Calculated properties

Task: estimate the DD-RSH-CAM result for triclinic C10H11NTe [No. 2].
Answer: calculated smallest direct gap 5.153 eV

Task: estimate the DFT-r2SCAN result for CoPtNi6Si8 [Pm] (-2% biaxial strain in the (001) plane).
Answer: V/N 12.0 Å3/atom

Task: estimate the SevenNet-l3i5 (machine-learned potential) result for cubic K3SF [No. 221].
Answer: V/N 25.5 Å3/atom

Task: estimate the DFT-PBEsol result for orthorhombic Zr2N2Te [No. 71] (remark: doubtful: the gap is so narrow that the bands may be inverted).
Answer: hole effective mass m_h* harmonically averaged over directions 0.667 m_e

Task: estimate the r2SCAN+D3(BJ) result for monoclinic C4H8N2O3 [No. 4].
Answer: V/N 7.8 Å3/atom
When C4H8N2O3 (P21) is measured, the volume is 8.03 Å³/atom (90 K, diffraction).

Task: estimate the OFR2 result for orthorhombic InSb [No. 63].
Answer: ΔE_f -0.06 eV/atom
Measurements on InSb (F-43m) find a formation enthalpy of -31.13 kJ/mol (298 K).

Q: What does M06-2X give for Ag2SiS3 [P21/c]?
A: The calculated energy band gap is 5.32 eV.

Task: estimate the vdW-DF3-opt1 result for BiSbSi2O7 [C2].
Answer: calculated energy band gap 2.24 eV